Computed values

Q: What does DFT-PBE give for HfO8Si3 (space group Pmm2, no. 25)?
A: The volume is 9.3 Å³ per atom.

Task: estimate the MACE-MPA-0 (machine-learned potential) result for BaVO3 (space group Pm-3m).
Answer: volume 12.9 Å³ per atom

Task: estimate the MACE-MPA-0 (machine-learned potential) result for NaPSeTe (space group P3m1) (at 1.5 GPa).
Answer: volume 30.1 Å³ per atom

Q: What does PBE+D3(BJ) give for MoS2Se2Ta (space group P3m1, no. 156)?
A: The volume is 19.3 Å³ per atom.

Q: What does PET-MAD-S 1.6 (machine-learned potential) give for AgCuSn2 (space group Pmm2)?
A: The volume is 21.2 Å³ per atom.

Task: estimate the DFT (LDA) result for WMoS2Se2 (space group P-6m2) (-3% biaxial strain in the (0001) plane).
Answer: volume 17.3 Å³ per atom

Q: What does MACE-MPA-0 (machine-learned potential) give for AgCu (space group P3m1, no. 156)?
A: The volume is 15.2 Å³ per atom.

Q: What does DFT-r2SCAN give for ZnP4 (space group P21/c)?
A: The volume is 18.4 Å³ per atom.

Task: estimate the rigid-ion Morse (force field) result for ZrSiO4 (space group I-4m2) (remark: doubtful: it relaxed to a cell whose proportions differ from the given one's by over 8%).
Answer: volume 11.7 Å³ per atom
As measured, ZrSiO4 (I41/amd) has a volume of 10.94 Å³/atom (diffraction).

Task: estimate the PET-MAD-S 1.6 (machine-learned potential) result for H-LaBO3 (space group P21/m) (-2% uniaxial strain along [001]).
Answer: volume 12.7 Å³ per atom
In experiments on unstrained LaBO3 (P21/m), the volume is 12.86 Å³/atom (diffraction).

Q: What does DFT-r2SCAN give for ordered InP0.5As0.5 (space group P-4m2, no. 115)?
A: The volume is 27.1 Å³ per atom.

Q: What does PET-OMat-S (machine-learned potential) give for GaAs (space group R-3m)?
A: The volume is 24.3 Å³ per atom.
In experiments on GaAs (F-43m), the volume is 22.59 Å³/atom (diffraction).

Q: What does DFT (LDA) give for ordered Sn0.125Ge0.25Si0.625 (space group P3m1, no. 156) (pressurized to 6 GPa)?
A: The volume is 20.2 Å³ per atom.

Task: estimate the DFT-PBEsol result for AuIn2Ni (space group C2/m, no. 12).
Answer: volume 19.4 Å³ per atom

Q: What does DFT-PBE give for LaO6ScY2 (space group R3, no. 146)?
A: The volume is 14.5 Å³ per atom.

Task: estimate the DFT-PBEsol result for Ni4AuCuSn2 (space group R-3m) (+1.5% biaxial strain in the (0001) plane).
Answer: volume 13.8 Å³ per atom